Calculated properties

When neutral antisite Te on the In sublattice (site 1 of 4) in In4Te2SeS [#156] (supercell of 32 atoms) is calculated with PBE+D3(BJ) (remark: doubtful: the moment doesn't fit the electron count, so bands are partly filled on this k-mesh), the total magnetic moment per cell is 0.790 μB and the maximum spin magnetic moment on a single atom is 0.169 μB.
We ran PET-MAD-S 1.6+D3(BJ) (machine-learned potential) on marshite (copper(I) iodide) and found that its volume per atom is 26.6 Å³ per atom. When it is measured, the volume is 27.74 Å³/atom (diffraction).
When the (10-11) surface of rhombohedral GST124 (7.5 Å thick film) is calculated with PBE, the electron work function is 4.90 eV.
We ran PBEsol on the (10-10) surface of HfN [P63/mmc] (8.1 Å film) and found that its surface energy is 2.39 J/m².
We ran LDA on Sb substituting for Nb in NbMoS4 [Pmma] (1 in 4) and found that its density of electronic states g(E) within roughly 0.4 eV on either side of the Fermi level is 0.389 states/eV per atom.
When spinel ZnIn2O4 [Fd-3m] is calculated with LDA, the volume per atom is 12.5 Å³ per atom.
We ran LDA on Cd2Al4Se3S5 [Cm] and found that its conduction-band effective mass is 0.24 m_e.
We ran PBEsol on the (11-20) surface of SrCaF4 [R-3m] (4.0 Å film) and found that its valence band maximum below the vacuum level is 7.16 eV.
When the (11-20) surface of In2Ga2PAs3 [#160] (8.2 Å thick film) is calculated with r2SCAN, the valence band maximum below the vacuum level is 5.25 eV.
We ran PBEsol on a neutral missing Hf atom in anatase hafnium oxide [#141] (supercell of 30 atoms) and found that its total magnetic moment per cell is 4.001 μB and its maximum spin magnetic moment on a single atom is 0.546 μB.
We ran r2SCAN on Ti replacing Sb in a sheet of Bi4Sb2Te9 (1 of 4 replaced) (remark: doubtful: it includes the strain energy of another functional's geometry) and found that its substitution energy is -1.41 eV.
When the (110) surface of PdNiGeSi [Pmm2] (7.0 Å film) is calculated with PBEsol, the electron work function is 4.79 eV.
When Cl substituting for O (site 2 of 3) in θ-Al2O3 [C2/m] (1 in 18) is calculated with PBEsol, the a is 12.06 Å, the b-axis length is 2.955 Å, the unit cell dimension c is 5.756 Å, the average distance from the dopant site to its 3 nearest neighbors is 2.245 Å and the change in average atomic volume is 5.318 %.
When NdRh2Si2 [I4/mmm] is calculated with PBEsol, the a is 4.058 Å and the unit cell dimension c is 10.09 Å. When it is measured, a = 4.059, c = 10.003 Å (diffraction).
When the (110) surface of Na2LiGaAs2 [Cmce] (4.6 Å film) is calculated with PBE+D3, the calculated Eg^dir is 1.109 eV.
When ordered ZnS0.8Se0.2 [#44] is calculated with PBEsol, the volume per atom is 19.8 Å³ per atom.
We ran PBEsol on Sn substituting for Pb in MoPb2 [P3112] (1 in 18) and found that its a is 5.428 Å, its unit cell dimension c is 7.554 Å, its average distance from the dopant site to its 14 nearest neighbors is 3.224 Å and its change in average atomic volume is -0.581 %.
We ran CHGNet 0.3.0 (machine-learned potential) on AgCoAlO3 [#44] (remark: not the ground state) and found that its arithmetic mean of the Voigt and Reuss shear moduli is 20.86 GPa, its VRH-averaged elastic modulus E is 58.72 GPa, its frequency of the highest optical mode at Γ in the computed cell is 646.8 cm⁻¹, its Hill-averaged Poisson ratio is 0.408, its polycrystalline P-wave velocity is 4.843 km/s and its isotropic aggregate VS is 1.913 km/s.
When tantalum nitride [#109] is calculated with PBE, the arithmetic mean of the Voigt and Reuss shear moduli is 252.6 GPa, the VRH-averaged elastic modulus E is 606.0 GPa, the second-order elastic constant C11 is 731.1 GPa, the second-order elastic constant C12 is 156.1 GPa, the second-order elastic constant C13 is 148.1 GPa and the second-order elastic constant C33 is 661.3 GPa. Experimentally, TaN (hexagonal) has a Young's modulus of 590 GPa.
When P replacing S (site 3 of 4) in NbMo3S8 [#25] (doped with 12.5% phosphorus) is calculated with r2SCAN (remark: doubtful), the density of electronic states g(E) within roughly 0.4 eV on either side of the Fermi level is 0.379 states/eV per atom.
We ran PBE on a two-dimensional (2D) nanosheet of BiSc2SbTe6 (remark: doubtful) and found that its valence band maximum below the vacuum level is 5.18 eV.
When the (010) surface of Hf2WTiC4 [#12] (6.4 Å thick film) is calculated with PBE, the surface energy is 3.10 J/m².
We ran MACE-MPA-0 (machine-learned potential) on CaMg4Hf [#187] and found that its heat of formation is 0.10 eV atom⁻¹.
We ran SevenNet-l3i5 (machine-learned potential) on Sn2SeS3 [R-3m] and found that its volume per atom is 25.4 Å³ per atom.
We ran PW91 on La3Y [#194] and found that its density of electronic states g(E) within roughly 0.4 eV on either side of the Fermi level is 1.783 states/eV per atom.
We ran PBEsol on a neutral missing Sb atom (site 4 of 6) in InAl2Sb3 [#156] (36-atom supercell, elemental reference states) (remark: doubtful) and found that its defect formation enthalpy ΔHf is 1.88 eV.
We ran r2SCAN on Ag replacing Cu (8-fold site) in ordered CuSe0.5Te0.5 [#25] (1 of 16 replaced) (remark: doubtful: it includes the strain energy of another functional's geometry) and found that its substitution energy is 0.39 eV.
When the (010) surface of osmium diselenide [#58] (8.9 Å thick film) is calculated with PBEsol, the surface energy is 1.41 J/m².
When a two-dimensional (2D) nanosheet of Ge4H (outermost H replaced by F) is calculated with PBEsol, the CBM depth below vacuum is 6.76 eV.
When ordered Ge0.75Si0.25O2 [#12] is calculated with PBEsol, the heat of formation is -1.99 eV atom⁻¹.
We ran LDA on alpha-Ta2C [P-3m1] (remark: doubtful: it includes the strain energy of another functional's geometry) and found that its heat of formation is -0.68 eV atom⁻¹. Experiment gives Ta2C (P-3m1) a formation enthalpy of -197.5 kJ/mol (298 K).
We ran PET-MAD-S 1.6 (machine-learned potential) on neutral antisite Hf on the Zr sublattice in Hf2Zr2CN3 [#166] (32-atom supercell, elemental reference states) and found that its defect formation enthalpy ΔHf is 0.03 eV.